formula & space group & system & method & remark & result & expt. \\
\hline
rhombohedral Ba$_{2}$BN$_{2}$H & R$\bar{3}$m & - & M06-SX & - & calculated lowest direct band-gap energy E$_{dir}$ 4.044 eV & - \\
orthorhombic Sr$_{2}$CuS$_{3}$ & Immm & on the lattice of Ba2CuS3 & HSE12 & - & near-Fermi-level density of states (DOS, window half-width ≈ 0.2 eV) 0.093 states/eV per atom & - \\
rhombohedral CdBe$_{4}$S$_{4}$Se & R3m & - & r2SCAN & - & hole effective mass m$_{h}$* harmonically averaged over directions 0.522 m_0 & - \\
tetragonal TiNi$_{2}$Si$_{2}$ & I4/mmm & - & HSE06 & - & cell volume per atom 12.6 Å3/atom & - \\
Rb2KIrO6 & Fm-3m & - & PBEsol & - & cell volume per atom 17.2 Å3/atom & - \\
triclinic SnGe$_{3}$RuP$_{4}$ & P1 & - & PET-MAD-S 1.6 (machine-learned potential) & - & transverse sound velocity v$_{t}$ of the polycrystalline aggregate 3.418 km/s; Debye temperature from elastic constants 421.3 K & - \\
monoclinic SnZrSi$_{2}$O$_{7}$ & C2 & on the lattice of SnZrGe2O7 & HSE06 & - & average nearest-neighbour interatomic distance 1.751 Å; ⟨d$_{NN}$⟩ (Si site, 4-fold coordination) 1.655 Å & - \\
zinc-blende gallium antimonide & F$\bar{4}$3m & +0.8% biaxial strain in the (111) plane & SCAN0 & - & calculated band-gap energy 1.25 eV & unstrained GaSb (zinc-blende, F-43m): band gap = 0.68 eV (direct) \\
cubic strontium fluoride & Fm$\bar{3}$m & started as Pnma & r2SCANh & doubtful: a label or description may not fit the structure that was computed & calculated band-gap energy 8.59 eV & - \\
orthorhombic La$_{4}$Se$_{3}$O$_{4}$ & Amm2 & -0.8% biaxial strain in the (010) plane & r2SCAN & - & a 8.484 Å; lattice constant b 4.132 Å; c-axis length 13.15 Å; mass density 6.173 g/cc; average nearest-neighbour interatomic distance 2.467 Å; minimum distance from O to its nearest neighbors 2.359 Å & La4Se3O4 (Amm2): a = 8.579, b = 4.094, c = 13.165 Å (298 K, diffraction, on the paper's own axes); unstrained La4Se3O4 (Amm2): density = 6.19 g/cm³ (single crystal, directly measured density) \\
rhombohedral Ti$_{2}$VMoC$_{4}$ & R3m & - & PBEsol & - & wavenumber of the lowest-lying optical phonon at the Brillouin zone centre (negative if imaginary) 119.8 cm-1 & - \\
triclinic CuV$_{2}$O$_{6}$ (copper metavanadate) & P$\bar{1}$ & +1% uniaxial strain along [001], other dimensions held & SCAN+rVV10 & - & calculated band-gap energy 1.74 eV & - \\